| compound | symmetry | case | method | remark | valence band maximum below the vacuum level [eV] | measured |
|---|---|---|---|---|---|---|
| LiScO2 | P41212 | (001) surface, 8.2 Å film | r²SCAN | - | 5.24 | - |
| SnGe | No. 166 | (11-20) slab, 6.5 Å film, hydrogen-capped | LDA | - | 4.80 | - |
| WS2 | P63/mmc | sheet, 2 layers | HSE06@PBE | - | 5.49 | WS2 (R3m): ionisation energy 5.74 eV (film, 1 layer) |
| GaAl2AsSb2 | P3m1 | (11-20) surface, 6.4 Å film | PBE | - | 4.95 | - |
| In3Al2As4Sb | No. 8 | (010) slab, 8.5 Å film | PBEsol | - | 5.05 | - |
| GaAlP2 | No. 156 | (11-20) slab, 7.7 Å film | TPSS | - | 5.74 | - |
| stishovite (SiO2) | P42/mnm | (110) surface, 12.0 Å film | RPBE | - | 7.85 | SiO2 (amorphous): ionisation energy 9.4 eV |
| akimotoite (magnesium metasilicate) | No. 148 | (10-11) slab, 8.0 Å film | PBE0@PBE | - | 7.26 | - |
| iridium monosilicide | No. 198 | (001) slab, 4.7 Å film | HSE06 | doubtful: the step to a band edge, which was taken from another method's bands, may not hold here | 5.12 | - |
| InGaSb2 | No. 156 | (11-20) slab, 4.5 Å film | vdW-DF-cx | - | 4.98 | - |
| MoSTe | - | two-dimensional crystal | r2SCAN+D3(BJ) | doubtful | 6.05 | - |
| HgSnN2 | No. 160 | (11-20) slab, 3.6 Å film | PBE | - | 5.28 | - |
| K2Pb2Si2O7 | No. 147 | (10-10) slab, 9.9 Å film | HSE06+D3(BJ) | - | 5.34 | - |
| 3R-MoSSe | - | two-dimensional crystal, 2 layers | HSE06 | doubtful | 4.89 | - |
| InGaNAs | No. 156 | (11-20) slab, 7.2 Å film | r2SCAN+D3(BJ) | - | 4.80 | - |
| ferroelectric orthorhombic zirconium dioxide | - | (100) slab, 5.3 Å film | AM05 | - | 7.00 | - |
| MoSeTe | No. 164 | two-dimensional crystal, 4 layers | r2SCAN+D3(BJ) | - | 5.10 | - |
| boron nitride | No. 42 | two-dimensional crystal, 5 layers | HSE06@PBE | - | 6.67 | - |
| CuGaBr4 | No. 10 | two-dimensional crystal, 3 layers | PBE+D3(BJ) | - | 5.18 | - |
| hexagonal gallium(II) sulfide | - | two-dimensional crystal, 1 layer | LDA | - | 6.32 | GaS (P63/mmc): ionisation energy 6.5 eV |
| GeSiO4 | No. 20 | (110) slab, 15.2 Å film | r²SCAN | - | 8.66 | - |
| ZrSnS4 | No. 10 | two-dimensional crystal, 2 layers | revTPSS | - | 6.62 | - |
| beta-mercury sulfide | No. 216 | (110) slab, 12.5 Å film | PBEsol | - | 5.55 | HgS (phase not stated): ionisation energy 5.9 eV (photoelectric threshold) |
| germanium telluride | - | two-dimensional crystal | PBE | - | 4.26 | - |
| K2MgMnF6 | No. 12 | (110) slab, 12.4 Å film | HSE03 | - | 5.24 | - |
| cubic boron antimonide | - | (110) slab, 7.4 Å film | r²SCAN | - | 4.92 | - |
| hieratite (potassium fluorosilicate) | - | (110) slab, 5.7 Å film | PBE | - | 8.04 | - |
| Ge5Si | No. 44 | (100) slab, 6.0 Å film, hydrogen-capped | PBE | - | 4.61 | - |
| Sn2SSe3 | No. 6 | two-dimensional crystal, 1 layer | LDA | doubtful | 6.28 | - |
| CdSiCS | No. 156 | (11-20) slab, 8.3 Å film | AM05 | - | 4.37 | - |
| alpha-germanium selenide | - | two-dimensional crystal, 3 layers | LDA | - | 4.91 | GeSe (orthorhombic layered, Pnma): ionisation energy 5.48 eV (XPS) |
| B1 aluminum nitride | - | (001) slab, 8.1 Å film | r²SCAN | - | 4.96 | AlN (P63mc): ionisation energy 9.5 eV (air-exposed epitaxial film, unchanged after sputter and anneal, synchrotron ARUPS) |